Pb7O7BBr3 (C2/c) / SCAN / ΔE_f -1.4 eV per atom
Ta2Tl4S11 (P-1) / MS2 / calculated direct gap E_g^dir 1.71 eV
marcasite-type RuSb2 (Pnnm) / LAK / average volume per atom 23 Å³ per atom; vs experiment: volume = 21.05 Å³/atom (diffraction)
β-silver telluride / PBE0 / calculated E_g 0.5 eV; vs experiment: band gap = 0.06 eV (bulk)